Crystal	Space group	Functional	Bulk modulus [GPa]	experiment
HfTi7N8	Fm-3m	r²SCAN	291	-
Y2BiSe	R-3m	r2SCAN+rVV10	71	-
Fe13Pt3	#38	r²SCAN	192	-
La3Sb2Te	#71	r2SCAN+rVV10	59	-
Al5As3Se3	Pmm2	r2SCAN+rVV10	55	-
V2Si2O7	#2	r2SCAN+U	175	-
Pr2Pt4Al3	#64	r²SCAN	131	-
huebnerite MnWO4	-	r2SCAN+U	139	bulk modulus 131 GPa (single crystal, high-pressure single-crystal diffraction of Macavei and Schulz)